Simulation summary

Within r2SCAN meta-GGA, B2Be2CLu (I4/mmm) is found to have a cell volume per atom of 10.0 A^3/atom. Within DFT (PBEsol), Pd6As2Te (P-62m) is found to have a cell volume per atom of 15.9 A^3/atom. Na2MoO4 (C2/m) was studied in r2SCAN meta-GGA, where its cell volume per atom equals 14.3 A^3/atom. In experiments on Na2MoO4 (Fd-3m), the volume is 13.50 Å³/atom (298 K, diffraction). As2Ge5Ru3 (I-43m) was studied in r2SCAN meta-GGA, where its cell volume per atom equals 16.2 A^3/atom. Ni7Pb4As6 (R-3m) was studied in r2SCAN meta-GGA, where its cell volume per atom equals 17.9 A^3/atom. Within r2SCAN meta-GGA, As2O29Th16 (I-42m) is found to have a cell volume per atom of 16.0 A^3/atom. Within r2SCAN+rVV10, NiAs-type platinum monobismuthide (P63/mmc) is found to have a cell volume per atom of 22.7 A^3/atom. Measurements on it find a volume of 22.13 Å³/atom (diffraction). CaGeNi (Pnma) was studied in r2SCAN meta-GGA, where its cell volume per atom equals 17.8 A^3/atom. CsLuO2 (Pna21) was studied in r2SCAN+rVV10, where its cell volume per atom equals 22.4 A^3/atom. Au2ThY (Amm2) was studied in r2SCAN meta-GGA, where its cell volume per atom equals 25.2 A^3/atom. Within r2SCAN+rVV10, TlAsS3 (Immm) is found to have a cell volume per atom of 25.3 A^3/atom. Pb2GeSiO6 (P-31c) was studied in r2SCAN+rVV10, where its cell volume per atom equals 14.6 A^3/atom.